r2SCAN+D3(BJ) predicts that CuBiSb in I4mm (at the lattice parameters of CuInSb) (remark: doubtful) has a mean Fermi velocity ⟨v_F⟩ of 9.215 10⁵ m/s.
DD-r2SCANH gives Li2Ta2SeTe3 in P3m1 a calculated lowest direct bandgap of 1.300 eV.
r2SCAN gives ErRhIn5 in P4/mmm a formation energy per atom of -0.53 eV/atom.
SevenNet-0 (machine-learned potential) gives Ti3Co2NiSi3 in Cm a bulk modulus B of 160 GPa.
r2SCAN predicts that Fe2AlB2 MAB phase (ferromagnetic alignment) has a calculated bandgap of 0.00 eV. In the lab, Fe2AlB2 (Cmmm) shows a band gap of 0 eV (metallic, no gap).
PET-OMAD-S+D3(BJ) (machine-learned potential) predicts that willemite-type Zn2GeO4 (uniaxially strained by -1% along [0001]) has a strain energy E_s of 0.635 meV per atom and a σ (uniaxial, tension positive) of -1.566 GPa.
r2SCAN gives Ba4MgAgSn4 in Cm (+6.75% shear strain between [100] and [010]) a mean nearest-neighbour distance of 3.168 Å, a shortest bond length from Ba to its first coordination sphere of 3.452 Å and a first-shell Ba bond distance (max.) of 4.732 Å.
r2SCAN gives pyrite-type CoPS an isotropic Poisson ratio (VRH) of 0.162, a longitudinal wave velocity of the polycrystalline aggregate of 8.191 km/s, a transverse sound velocity v_t of the polycrystalline aggregate of 5.203 km/s and a θ_D from elastic constants of 722.0 K.
rev-vdW-DF2 predicts that SeO2 in P4_2/mbc has a strong optical absorption onset E_onset at 10 μm⁻¹ of 3.759 eV, a reflectance at 589 nm of 16.22 %, a refractive index at a wavelength of 589 nm of 2.348, a k at 589 nm of 0.000, a refractive index at a wavelength of 193 nm of 1.539 and a k at 193 nm of 1.427. In experiments on SeO2 (P42/mbc), the refractive index is 1.76 (at 589 nm).
r2SCAN predicts that NbAs2 in C2/m (biaxially strained by +2.4% in the (001) plane, cell otherwise fixed) has a mean nearest-neighbour distance of 2.653 Å, a shortest bond length from Nb to its first coordination sphere of 2.698 Å and a first-shell Nb bond distance (max.) of 3.497 Å.
PBEsol predicts that Co2ZrSi2 in I4/mmm (uniaxially strained by -3% along [100], zero transverse strain) has a D(E) averaged from about 0.2 eV below to about 0.2 eV above E_F of 0.464 states/eV per atom, a strain energy E_s of 12.73 meV per atom and a σ (uniaxial, tension positive) of -10.60 GPa.
TASK predicts that Na2ZnSiSe4 in I-4 has an effective mass of electrons of 0.43 mₑ.
r2SCAN gives BaAl4O7 in C2/c (+3.6% uniaxial strain along [001]) an effective mass of electrons of 0.43 mₑ.
SCAN gives KBe2BO3H2 in R32 (at the lattice parameters of KBe2BO3F2) a directional harmonic mean hole mass ⟨1/m_h*⟩⁻¹ of 2.018 mₑ.
r2SCAN gives Hf3C2Sb in P6_3/mmc a length of lattice vector a of 3.361 Å, a length of lattice vector c of 19.14 Å, a density of 12.08 g/cm³, a mean nearest-neighbour distance of 2.393 Å, a shortest bond length from Hf to its first coordination sphere of 2.248 Å and a first-shell Hf bond distance (max.) of 2.374 Å.
RPA@r2SCAN predicts that Cu2NiAl2B2 in Cmmm (remark: doubtful: it includes the strain energy of another functional's geometry) has a formation energy per atom of -0.01 eV/atom.
SOGGA predicts that PdNiInSn in P4mm (uniaxially strained by -1.2% along [001]) has a D(E) averaged from about 0.2 eV below to about 0.2 eV above E_F of 0.368 states/eV per atom, a mean Fermi velocity ⟨v_F⟩ of 6.632 10⁵ m/s, a strain energy E_s of 1.431 meV per atom and a σ (uniaxial, tension positive) of -2.048 GPa.
HSE06 gives Hf8Pd4As3P in Cm a calculated bandgap of 0.00 eV.
GW (G0W0 from r2SCAN) predicts that CdZn6Se7 in R3m has a calculated lowest direct bandgap of 2.038 eV.
HSE12 predicts that simple hexagonal Si in P6/mmm (input structure: Cmcm, No. 63) has a D(E) averaged from about 0.4 eV below to about 0.4 eV above E_F of 0.300 states/eV per atom and a total-energy difference E − E_P6/mmm of 0.00 meV per atom.
PBEsol predicts that Co4Rh5Zn in P4/mmm (-1% uniaxial strain along [100]) has a net magnetic moment μ of 0.69 μB per atom.
PBEsol gives HgSiSe in P2_1/m a mean atomic volume of 22.0 Å³/atom.
r2SCAN gives ZnGeO3 in R32 (at the lattice parameters of NiGeO3) a calculated lowest direct bandgap of 2.759 eV.
evGW0@r2SCAN gives Ga2Se2Te in I4_1md (biaxially strained by +0.75% in the (001) plane) a calculated bandgap of 3.17 eV.
LDA gives rock-salt YN in Fm-3m (+1.6% biaxial strain in the (110) plane) a mean atomic volume of 14.2 Å³/atom. When unstrained YN (Fm-3m) is measured, the volume is 14.50 Å³/atom (diffraction).
PET-OMAD-S+D3(BJ) (machine-learned potential) gives K3Cl2Br in P-3m1 a formation energy per atom of -2.07 eV/atom.
HSE06 gives Ni2AlIn in Pmma (strained +2.4% in shear between [010] and [100]) a calculated bandgap of 0.00 eV.
HSE06 gives Ta3Pb in I-42m (-3% biaxial strain in the (110) plane) a mean atomic volume of 19.4 Å³/atom.
r2SCAN predicts that Gd6TaO12 in R-3 has a formation energy per atom of -3.61 eV/atom.
vdW-DF2 predicts that GeCl2F3I in Cmce (P = 0.5 GPa) has an effective mass of electrons of 0.79 mₑ.
HSE06 predicts that Pb2SiC in R3m has a D(E) averaged from about 0.2 eV below to about 0.2 eV above E_F of 0.227 states/eV per atom.
PBEsol gives Sc4BSb2 in I4/mmm (remark: without LO-TO splitting) a highest phonon wavenumber at q = 0 (without LO–TO splitting) of 601 cm-1.